DFT results

Compound, Space group, System, Theory, Remark, Result, measured
In2GaAlS6, R3, -, r2SCAN meta-GGA, -, "mh* (harmonic average over directions) 0.672 m_0; energy of mixing ΔE_mix (reference states: Ga3AlS6 and In3AlS6, both in space group R3) 15.55 meV/atom", -
In2TeSe, R3m, "two-dimensional crystal, 1L", PBE+D3(BJ), -, average nearest-neighbor distance 2.747 angstrom; geometric thickness (center to center of the outermost atoms) 5.484 angstrom; length of lattice vector a 4.157 angstrom, -
SrPd2Ge2, I4/mmm, "(100) surface, 8.7 Å film", DFT (PBEsol), -, vacuum work function 3.89 eV, -
PdSn(001) surface, Pnma, 12.6 Å thick, DFT (PBE), doubtful: it includes the strain energy of another functional's geometry, surface formation energy 1.00 J/m^2, -
brucite-type H2FeO2, -, -, rev-vdW-DF2, -, V/N 8.0 Å³/atom, H2FeO2 (Cmcm): volume 7.45 Å³/atom (diffraction)
thallium monoselenide(101) surface, I4/mcm, 7.8 Å thick, PET-OMAD-S (machine-learned potential), "doubtful: the cells may differ in a second way, such as a distortion that only some of them made, so their differences needn't come from the stated change", surface formation energy 0.39 J/m^2, -
Heusler LiNi2Sn(110) surface, -, 8.5 Å thick, r2SCAN meta-GGA, -, vacuum work function 4.22 eV, -
HfW5N6, P-31m, "neutral vacancy on the tungsten sublattice (site 3 of 3), 36-atom supercell", DFT (PBE), -, mean radial displacement of the defect's first coordination shell (positive outward) 0.033 angstrom; max. displacement of host atoms 0.140 angstrom, -